- alpha-PbO2 in #60: WC calculated energy band gap 0.00 eV [expt.: PbO2 (β, P42/mnm): optical gap 1.7 eV]
- Mo1 N2 Ru3 in #156: r2SCAN+rVV10 volume per atom 11.2 Å³ per atom
- Nb1 S1 Te1 in #8: r²SCAN density of electronic states g(E) within roughly 0.4 eV on either side of the Fermi level 0.624 states/eV per atom
- C26H12Se8 in #2, keeping the C26H12S8 lattice: rVV10 calculated minimum direct energy gap 1.137 eV
- B2 IrAl, ε = +3% along [110], all other strain components zero: PBEsol (remark: doubtful) density of electronic states g(E) within roughly 0.2 eV on either side of the Fermi level 0.388 states/eV per atom, average Fermi velocity 3.721 10⁵ m/s
- RuIr3Co4 in C2/m, spins 120° spiral: AM05 (remark: doubtful) relative energy vs. the run started with all spins parallel 60.98 meV per Co atom
- B11 TiAg, ε_[110] = -0.8%, uniaxial: HSE06 volume per atom 17.2 Å³ per atom [expt.: unstrained TiAg (P4/mmm): volume 17.17 Å³/atom (diffraction)]
- F6 Lu1 W1 in #225: WC density of electronic states g(E) within roughly 0.2 eV on either side of the Fermi level 1.638 states/eV per atom
- C6H10N4O in P-1, at 1 GPa: PBEsol+D3(BJ) (remark: doubtful) hole effective mass (harmonic mean over directions) 4.251 m0
- TaPdCuIn in F-43m: LAK volume per atom 17.0 Å³ per atom
- O4 Pb2 Zr1 in #139: SevenNet-l3i5 (machine-learned potential) (remark: without LO-TO splitting) highest-frequency Γ mode without LO–TO splitting 508 cm-1
- Ni2 Rh1 W1 in #123: PET-OMat-S (machine-learned potential) (remark: without LO-TO splitting) highest-frequency Γ mode without LO–TO splitting 228 cm-1
- Co1 Ni4 Pt1 W6 in #38: PET-OMat-S (machine-learned potential) bulk modulus B_0 253 GPa
- CdPb3Se4 in I-42m: PBEsol hole effective mass (harmonic mean over directions) 0.588 m0
- Cr2 Ga5 Ti1 in #139: r²SCAN (remark: not the ground state) total magnetic moment per atom 0.83 Bohr magnetons per atom
- Sc2TaFe in Imm2: PBEsol (remark: without LO-TO splitting) highest-frequency Γ mode without LO–TO splitting 262 cm-1
- Rb3 Se1 Ta1 Te3 in #8, ordered Cm structure with 53% unlike-atom pairs: PET-OMat-S (machine-learned potential) volume per atom 43.8 Å³ per atom
- Hf2 Nb4 Sc1 Zr1 in #8: HSE06 (remark: doubtful: it includes the strain energy of another functional's geometry) E_form 0.14 eV/atom
- KPH in P1: r²SCAN bulk modulus B_0 13 GPa
- Cu1 Mn1 Sb2 Y1 in #119: SevenNet-0 (machine-learned potential) (remark: not the ground state) bulk modulus B_0 63 GPa
- Al1 B2 Ga2 N5 in #160: r²SCAN unit cell dimension a 2.944 Å, c-axis length 36.09 Å, crystal density 4.745 g/cc, mean nearest-neighbour distance 1.698 Å, d_min(N–first shell) 1.499 Å, distance from N to its farthest first-shell neighbor 1.932 Å
- Ba2 Cd1 O6 Ru1 in #225: PBEsol total magnetic moment per atom 0.20 Bohr magnetons per atom
- Pb3 S1 Te3 Zn1 in #160: LDA hole effective mass (harmonic mean over directions) 0.663 m0
- Ba1 Ir1 O4 Sr1 in #65: mBEEF (remark: doubtful: the cells may be in different spin or electronic states, so their differences needn't come from the stated change) density of electronic states g(E) within roughly 0.4 eV on either side of the Fermi level 0.452 states/eV per atom